We ran DFT-PBEsol on orthorhombic CuPF4 (Cmmm) (at 12 GPa) and found that its lattice constant a is 6.226 angstrom, its unit-cell edge length b is 6.337 angstrom, its unit-cell edge length c is 3.400 angstrom, its mass density is 4.221 g/cc, its average nearest-neighbor distance is 1.891 angstrom and its average P-site bond length (6 nearest neighbors) is 2.002 angstrom.
We ran DFT-PBEsol on cubic YGa3 (Pm-3m) (on the lattice of YAl3) and found that its near-Fermi-level density of states (DOS, window half-width ≈ 0.2 eV) is 0.439 states/eV per atom, its modulus of rigidity (Hill average) is 43.27 GPa, its E_VRH is 108.5 GPa, its single-crystal elastic constant C11 is 130.5 GPa, its single-crystal elastic constant C12 is 45.08 GPa and its single-crystal elastic constant C44 is 43.66 GPa.
When trigonal PtAu3Bi2Sn2 (P3m1) is calculated with SevenNet-l3i5 (machine-learned potential), the mean atomic volume is 24 Å³ per atom.
We ran DFT-PBE on Cu2MgSi2O6 (R-3) and found that its mean atomic volume is 12 Å³ per atom.
When calcite-type GaBO3 (+3% biaxial strain in the (0001) plane, other dimensions held) is calculated with DFT-PBE, the computed energy band gap is 3.0 eV.
When ZrV4N5 (Immm) (+2.4% uniaxial strain along [100]) is calculated with DFT-r2SCAN, the lattice constant a is 3.061 angstrom, the unit-cell edge length b is 4.204 angstrom, the unit-cell edge length c is 14.82 angstrom, the mass density is 6.353 g/cc, the average nearest-neighbor distance is 2.052 angstrom and the shortest N nearest-neighbour distance is 2.022 angstrom.
We ran PET-OMat-S (machine-learned potential) on wurtzite CdSe (+1% uniaxial strain along [0001]) and found that its energy difference ΔE with respect to the unstrained lattice is 0.545 meV/atom and its σ (uniaxial, tension positive) is 0.577 GPa.
When TiO2(B) (C2/m) (at 4 GPa) is calculated with DFT-PBE, the mean atomic volume is 12 Å³ per atom. When TiO2 (P42/mnm) at ambient pressure is measured, the volume is 10.39 Å³/atom (300 K, diffraction).
We ran vdW-DF on 1T-SnSe2 (P-3m1) (-1% biaxial strain in the (0001) plane) and found that its mean atomic volume is 30 Å³ per atom. In experiments on unstrained SnSe2 (P-3m1), the volume is 25.64 Å³/atom (diffraction).
When monoclinic AlIn2GaN4 (Cm) (+1.5% shear strain between [010] and [100]) is calculated with TPSS, the computed energy band gap is 0.6 eV.
We ran GFN1-xTB (tight binding) on orthorhombic W2S3Se (Pmm2) (+2% uniaxial strain along [001]) and found that its energy difference ΔE with respect to the unstrained lattice is 3.968 meV/atom and its σ (uniaxial, tension positive) is 3.567 GPa.
When triclinic InGaAl2N4 (P1) is calculated with r2SCAN+rVV10, the computed energy band gap is 2.2 eV.